Calculated properties

According to DFT-PBEsol, AgAl2NbCo8 in P3m1 has an atomic volume of 12.0 Å³ per atom.

According to DFT-PBEsol, GaBAs2 in R3m (+2% (10-10) biaxial strain) has an atomic volume of 18.7 Å³ per atom.

According to DFT-PBE, Sc3GaAlN5 in R3m has an atomic volume of 10.5 Å³ per atom.

At the PET-OMat-S (machine-learned potential) level, SiO2 in I4/mmm shows an atomic volume of 17.8 Å³ per atom. Measurements on SiO2 (P3121) find a volume of 12.62 Å³/atom (diffraction).